DFT results

Sr2HfTiO6 (Amm2) was studied in DFT (PBE) (remark: doubtful: it includes the strain energy of another functional's geometry), where its formation energy equals -3.18 eV per atom. Within PBE+D3(BJ), ZrPtS4 (P2/m) (+1% uniaxial strain along [001]) (remark: without LO-TO splitting) is found to have a highest zone-center phonon frequency of 338 cm⁻¹. Within PET-MAD-S 1.6 (machine-learned potential), TiPdAgAl (F-43m) is found to have a volume of 15.7 Å³ per atom. A two-dimensional structure of HfSSe (+3.2% uniaxial strain along a shortest lattice vector, other dimensions held) was studied in MACE-MPA-0 (machine-learned potential) (remark: without LO-TO splitting), where its highest zone-center phonon frequency equals 281 cm⁻¹. MnFeGe (P63/mmc) was studied in DFT (PBEsol), where its volume equals 11.8 Å³ per atom. K3Cu2NiF9 (P4/mmm) was studied in r2SCAN meta-GGA, where its largest spin moment on one atom equals 1.770 μB. RbCa4AsO3 (P-6m2) (-1.6% uniaxial strain along [0001]) was studied in r2SCAN meta-GGA, where its computed band gap equals 1.72 eV. A15-type V3Ge (-4.5% biaxial strain in the (001) plane) was studied in DFT (PBEsol), where its computed band gap equals 0.00 eV. Measurements on unstrained V3Ge (Pm-3n) find a band gap of 0 eV (a metal, no gap). Within DFT (PBEsol), Li2PdBr4 (P4/mmm) is found to have a volume of 24.9 Å³ per atom. Within DFT (PBE), La2Sc2FeRh (Pnma) is found to have a net magnetic moment of 0.00 μB per atom. TiWSi4 (Amm2) (-1.2% biaxial strain in the (001) plane) was studied in r2SCAN meta-GGA, where its volume equals 13.8 Å³ per atom. Within PET-MAD-S 1.6 (machine-learned potential), GeTaCSn (P3m1) (at 3 GPa) is found to have a volume of 18.3 Å³ per atom. ordered In0.5Ga0.5Se (P-3m1) (+1.2% biaxial strain in the (0001) plane) was studied in GW (G0W0 from PBE), where its computed smallest direct gap equals 0.856 eV. Within vdW-DF-cx, Ge3BiGaTe6 (R3m) (-1.2% biaxial strain in the (0001) plane) (remark: doubtful: the average over energy may be far from the value at the Fermi level itself, and can even change the other way) is found to have a density of states within about 0.4 eV of the Fermi level of 0.346 states/eV per atom. Within PET-MAD-S 1.6 (machine-learned potential), In5AlSb6 (P-4m2) is found to have a volume of 34.0 Å³ per atom. orthorhombic NiGe (Pnma) (-2.4% biaxial strain in the (100) plane) was studied in DFT (PBEsol), where its longest distance from Ge to its first shell of neighbours equals 2.456 Å and its strain normal to the (100) plane equals 2.917 %. Li3Ge (Fm-3m) was studied in DFT (PBEsol) (remark: doubtful), where its lattice constant a equals 6.158 Å and its mean distance to the nearest neighbour equals 2.667 Å. CsCrGeO4 (Pna21) was studied in r2SCAN meta-GGA, where its largest spin moment on one atom equals 2.790 μB. A sheet of GeSe was studied in HSE06@PBE, where its computed smallest direct gap equals 1.558 eV. Within DFT (PBEsol), ordered W0.5Mo0.5O3 (Cmm2) (-1.5% uniaxial strain along [001]) is found to have a computed band gap of 1.16 eV. Within DFT (PBEsol), BaAg2S2 (P-3m1) is found to have a volume of 23.0 Å³ per atom. When it is measured, the volume is 23.97 Å³/atom (diffraction). Within DFT (PBEsol), Au2Ga (P63/mmc) is found to have a computed band gap of 0.00 eV. Within SevenNet-l3i5 (machine-learned potential), ordered Mg0.5Zn0.5Se (Cmmm) is found to have a lowest optical phonon at the zone centre (negative if imaginary) of 24.70 cm⁻¹. Within DFT (PBEsol), Al2O3 (R-3) (+1% uniaxial strain along [0001]) is found to have a hole mass (harmonic mean over directions) of 2.041 m_e, an energy relative to the unstrained cell of 0.776 meV/atom and a uniaxial stress, positive in tension of 3.153 GPa.